Simulation summary

| Compound | Symmetry | System | Theory | Remark | Computed E_gap [eV] | expt. |
|---|---|---|---|---|---|---|
| NbNi2Si | Fm-3m, #225 | - | GGA-PBEsol | - | 0.00 | - |
| Li2BaCrO4 | I-42m | spins parallel | HSE | - | 3.43 | - |
| BCu2InSe4 | Aem2, #39 | - | BLYP+D3(BJ) | doubtful: the gap is so narrow that the bands may be crossed or inverted | 0.05 | - |
| ordered Cd0.5Hg0.5Se0.25Te0.75 | P1, #1 | - | revPBE0 | - | 1.04 | - |
| Sc4RhCo2Hg | R-3m | - | GGA-PBEsol | - | 0.00 | - |
| Cu4IrNi3 | I4/mmm, #139 | external pressure of 15 GPa | GAM | - | 0.00 | - |
| IrRu5 | Cmmm, #65 | -2% (001) biaxial strain | GGA-PBEsol | - | 0.00 | - |
| AlGaInSb3 | Cm, #8 | -3% strain applied along the [001] axis | GW (G₀W₀@r²SCAN) | doubtful: the k-mesh, or the interpolation on it, may be too coarse | 1.08 | - |
| CsZnF3 (cesium trifluorozincate) | Pm-3m, #221 | - | HSE | - | 6.15 | - |
| Sb2Se2Te | R3m, #160 | - | r²SCAN+D3(BJ) | - | 0.53 | - |
| Hf2Ni2Pd2Sb4Ti | Pm, #6 | external pressure of 8 GPa | BLYP | - | 0.00 | - |
| Br2Cl4KSbZn | C2, #5 | - | M05 | - | 4.97 | - |
| AgLaPbS2Se | Cmcm, #63 | - | GW (G₀W₀@r²SCAN) | - | 2.10 | - |
| Ti2FeIr2PdZnGa | I212121 | - | r²SCAN | - | 0.00 | - |
| W5Se6Te4 | P-3m1 | - | HISS | - | 0.00 | - |
| AlAsBiP | Cm, #8 | - | GGA-PBEsol | - | 0.00 | - |
| ZrSiTe (zirconium silicon telluride) | - | 2D slab, uniaxial Δa/a0 = +1%, with a the shortest lattice vector | WC | - | 0.00 | - |
| Al2As6GaIn3 | Cm, #8 | -1.2% (001) biaxial strain | HSE | - | 1.28 | - |
| F6HgN6Zn2 | C2/m, #12 | - | DD-RSH-CAM | - | 9.32 | - |
| C6H8B2O4 | P-1, #2 | +2.4% (010) biaxial strain | GW (G₀W₀@r²SCAN) | - | 5.87 | - |
| TaAs2 (tantalum diarsenide) | C2/m, #12 | uniaxial strain ∥ [010]: +3%, transverse dimensions constant | HSE | - | 0.00 | - |
| USb2 (uranium diantimonide) | P4/nmm, #129 | - | HSEsol | - | 0.00 | band gap 0 eV (a metal, no gap) |
| ZrI2 | R3m | - | MN12-SX | - | 0.82 | ZrI2 (α (β-MoTe2 type), P21/m): band gap 0.1 eV (approximate, electrical) |
| Al3O14SbSi2Sr3 | P321, #150 | +0.75% (0001) biaxial strain | rSCAN | - | 4.78 | - |
| ordered LiMg0.5Cd0.5Sb | P-4m2, #115 | in the unit cell of Li2MgCdBi2 | sX-LDA | - | 0.98 | - |
| Y4SnSiS2 | I-4m2 | - | HSE | - | 0.00 | - |
| C7H3F2As | P2_1/m, #11 | - | HSE06+D3(BJ) | - | 2.94 | - |
| O12Sc6W | R-3, #148 | - | HSE | - | 4.60 | - |
| RbPtO6I | P-31c | - | HSE | - | 3.86 | - |
| ThNF (thorium nitride fluoride) | R-3m, #166 | - | HSE | - | 3.27 | band gap 3.0 eV (approximate experimental value) |
| Au5CaSi2 | Immm, #71 | - | HSE12s+SOC | - | 0.00 | - |
| GeMnRu | P6_3/mmc, #194 | in the unit cell of MnCoGe | GGA-PBEsol | - | 0.00 | - |